Calculated properties

Compound & Symmetry & System & Functional & Volume [Å³/atom] & experiment \\
\hline
AlNi$_{2}$Mg & P4/mmm & - & HSE06 & 12.7 & - \\
palmierite-type Nb$_{2}$Ba$_{3}$O$_{8}$ & - & -0.8% equibiaxial strain in (0001) & PBEsol & 16.8 & unstrained Nb2Ba3O8 (R-3m): volume 17.29 Å³/atom (diffraction) \\
ZnLa$_{4}$ & I4/mmm & - & r²SCAN+SOC & 33.0 & - \\
PdTeSe$_{4}$ & P2/m & - & r2SCAN & 24.0 & - \\
Nb$_{2}$TiN$_{3}$ & P6$_{3}$/mmc & - & PBEsol & 10.1 & - \\
YLaSbTe & R3m & - & MS1 & 31.9 & - \\
AgNbWAl9 & No. 42 & - & r2SCAN & 15.7 & - \\
L12 Al$_{3}$Zr & Pm$\bar{3}$m & - & vdW-DF3-opt1 & 16.9 & Al3Zr (I4/mmm): volume 17.34 Å³/atom (diffraction) \\
Sn$_{3}$CSi$_{2}$ & Imm2 & - & optB88-vdW & 24.3 & - \\
Ru$_{3}$Nb$_{2}$La & P4/mmm & - & HSE06 & 17.8 & - \\
Al$_{3}$GaAs$_{3}$Sb & P3m1 & -1.2% equibiaxial strain in (0001) & PET-MAD-S 1.6 (machine-learned potential) & 24.0 & - \\
NbHf$_{3}$N$_{4}$ & I4/mmm & - & PET-OMAD-S (machine-learned potential) & 11.2 & - \\